First-principles data

crystal	symmetry	system	theory	remark	result	experiment
tetragonal rutile tin(IV) oxide	-	-2.4% biaxial (001) strain at constant perpendicular cell length	PET-MAD-S 1.6 (machine-learned potential)	-	energy relative to the unstrained cell 19.73 meV/atom; mean in-plane stress, positive in tension -11.64 GPa	-
NiAl₃ (nickel trialuminide)	P-6m2	-	DFT (PBEsol)	-	formation energy -0.19 eV/atom	NiAl3 (orthorhombic, Pnma): formation enthalpy -150.6 kJ/mol (298 K)
TiOs	Pm-3m	fixed HfOs cell	rev-vdW-DF2	-	Poisson's ratio (Hill average) 0.212; longitudinal speed of sound in a polycrystal 4.521 km/s; transverse speed of sound in a polycrystal 2.734 km/s; elastic Debye temperature 349.7 K	-
wurtzite boron monophosphide	-	-	DFT (PBEsol)	without LO-TO splitting	highest zone-center phonon frequency 808 cm-1	BP (zinc blende, F-43m): highest zone-centre phonon 794 cm⁻¹ (300 K, Raman scattering)
hexagonal close-packed elemental potassium	-	-	DFT (PBEsol)	doubtful	volume 71.0 Å³/atom	K (Im-3m): volume 72.23 Å³/atom (78 K, diffraction)
AlWRuC	P-6m2	-	DFT (r2SCAN)	-	volume 12.2 Å³/atom	-
CdCu₂S₂	I4/mmm	-	DFT (PBEsol)	without LO-TO splitting	highest zone-center phonon frequency 279 cm-1	-
CaCS3	R-3c	-	DFT (PBEsol)	-	formation energy -0.61 eV/atom	-